DFT results

Task: estimate the DFT-r2SCAN result for Ga₃Ti₈N₆ in P6̄m2, No. 187.
Answer: volume 12 Å³/atom

Q: What does r²SCAN+rVV10 give for Pt₃Rh₆Se₁₆ in P1̄, No. 2?
A: The volume is 20 Å³/atom.

Task: estimate the DFT-r2SCAN result for Li₃Ag₂AuGa₆O₁₂ in P3̄1m, No. 162.
Answer: volume 10 Å³/atom

Q: What does DFT-r2SCAN give for Sc4Ti9C11 in C2/m?
A: The volume is 12 Å³/atom.

Q: What does DFT-r2SCAN give for CsZnScTe3 in Cmcm?
A: The volume is 35 Å³/atom.

Q: What does DFT-r2SCAN give for TaPt₁₂Sn₃ in R3̄m, No. 166?
A: The volume is 16 Å³/atom.

Q: What does DFT-r2SCAN give for W₅Os₄C₄ in P6₃/mmc, No. 194 (treated as non-magnetic)?
A: The volume is 12 Å³/atom.

Task: estimate the r²SCAN+U result for O1-cobalt dioxide.
Answer: volume 10 Å³/atom
Measurements on CoO2 (Cm) find a volume of 10.12 Å³/atom (diffraction).

Q: What does DFT-r2SCAN give for Hf2AuC in P4/nmm?
A: The volume is 16 Å³/atom.

Task: estimate the DFT-r2SCAN result for Ag8CuV7F48 in C2/m.
Answer: volume 15 Å³/atom

Q: What does DFT-r2SCAN give for WMoO6 in R3?
A: The volume is 13 Å³/atom.

Q: What does DFT-HSE06 give for SnGe₇ in I4̄2m, No. 121?
A: The volume is 24 Å³/atom.

Task: estimate the DFT-r2SCAN result for NaTh₂S₃ in R3̄m, No. 166.
Answer: volume 24 Å³/atom

Q: What does DFT-r2SCAN give for Zr₂AlSi in Amm2, No. 38?
A: The volume is 19 Å³/atom.

Q: What does DFT-r2SCAN give for Mo₃GaSi₅ in I4mm, No. 107?
A: The volume is 14 Å³/atom.

Task: estimate the DFT-r2SCAN result for Zr₃Mn₃Sn₂Si in P6̄2m, No. 189.
Answer: volume 19 Å³/atom

Task: estimate the DFT-r2SCAN result for CaZrO₃ (calcium zirconate) in R3c, No. 161.
Answer: volume 13 Å³/atom
As measured, CaZrO3 (Pm-3m) has a volume of 12.99 Å³/atom (diffraction).

Q: What does DFT-r2SCAN give for Cs2NaYH6 in Fm-3m?
A: The volume is 20 Å³/atom.

Q: What does DFT-r2SCAN give for Ta₇WSi₁₆ in P222, No. 16?
A: The volume is 14 Å³/atom.

Task: estimate the DFT-r2SCAN result for YHfRe₃Os in P6₃mc, No. 186.
Answer: volume 18 Å³/atom

Q: What does DFT-r2SCAN give for NbSiO₄ in I4₁/amd, No. 141?
A: The volume is 11 Å³/atom.

Q: What does r²SCAN+rVV10 give for InNbMoO7 in P-3?
A: The volume is 14 Å³/atom.

Q: What does DFT-r2SCAN give for TiSn₃O₈ in Cmmm, No. 65?
A: The volume is 12 Å³/atom.

Q: What does DFT-r2SCAN give for CuIr24O52 in C2/m?
A: The volume is 11 Å³/atom.